As measured, Cu2ZnGeSe4 (I-4) has a = 5.61 Å (X-ray diffraction). We ran r²SCAN+D3 on Cu2ZnGeSe4 (I-4) and found that its lattice constant a is 5.567 Å and its lattice constant c is 11.043 Å.
We ran HSEsol on sillenite Bi₁₂GeO₂₀ and found that its electronic permittivity is 5.42.
Experimentally, CsSc(SeO3)2 (Pnma) has a = 17.48, b = 5.604, c = 6.992 Å (298 K, diffraction, on the paper's own axes). When CsSc(SeO₃)₂ (Pnma) is calculated with revPBE+D3, the lattice constant a is 17.755 Å, the lattice constant b is 5.672 Å and the lattice constant c is 6.995 Å.
Experimentally, YIr (Pm-3m) has a = 3.4 Å. When B2 YIr (Pm-3m) is calculated with PBE+D3, the lattice constant a is 3.393 Å.
As measured, TaN (P6/mmm) has a volume of 11.28 Å³/atom (diffraction). When δ-TaN (Fm3̄m) is calculated with rVV10, the volume is 11.1 Å³ per atom.
When Ni2ZrSn (Fm-3m) is calculated with DFT (PBE), the formation energy is -0.50 eV per atom.
In the lab, C (P63/mmc) shows a volume of 8.82 Å³/atom (diffraction). When graphite (C) (P6₃/mmc) is calculated with rVV10, the volume is 8.9 Å³ per atom.
When cesium mercury chloride (Cs₂HgCl₄) (Pnma) is calculated with r²SCAN+D4, the isotropic shear modulus is 3.78 GPa, the isotropic Young's modulus is 10.2 GPa, the isotropic Poisson's ratio is 0.350, the elastic constant C11 is 34.3 GPa, the elastic constant C12 is 8.2 GPa and the elastic constant C13 is 6.9 GPa.
Measurements on Ga2S3 (γ, F-43m) find a zone-centre TO phonon of 9.45 THz (298 K, infrared reflectivity). When monoclinic Ga₂S₃ (Cc) is calculated with r²SCAN+D3 (remark: the highest polar mode's), the TO phonon at Γ is 408 cm⁻¹.
Experimentally, Sr2YTaO6 (P21/c) has a band gap of 4.7 eV (powder, diffuse reflectance). When Sr2YTaO6 (P21/c) is calculated with hybrid DFT (HSE06), the computed least direct gap is 5.55 eV.
When tetragonal zircon BiVO4 (I41/amd) is calculated with BEEF-vdW, the elastic constant C33 is 247 GPa, the elastic constant C44 is 34.6 GPa and the elastic constant C66 is 10.4 GPa.
When Lu5Sn3 (P63/mcm) is calculated with DFT (r2SCAN), the formation energy is -0.74 eV per atom.
In the lab, ZrCl4 (P2/c) shows a volume of 27.82 Å³/atom (diffraction). We ran PBE+D3 on zirconium chloride (ZrCl₄) (P2/c) and found that its volume is 27.8 Å³ per atom.
Experiment gives SnS2 (P-3m1) a cohesive energy of 3.49 eV per atom (heats of formation). We ran diffusion Monte Carlo on 2H-SnS₂ (structure relaxed with r2SCAN+rVV10) and found that its cohesive energy is 3.62 eV per atom.
In the lab, MnSi (P213) shows an ordered moment of 0.4 μB (cubic B20, for Mn, 0 K). We ran MS2 on B20 MnSi (P213) and found that its spin moment of Mn is 1.02 μB.
Experiment gives Mg10Si3O14(OH)4 (Pnn2) a volume of 8.94 Å³/atom (diffraction). When Mg10Si3O14(OH)4 (Pnn2) is calculated with B3LYP, the volume is 9.0 Å³ per atom.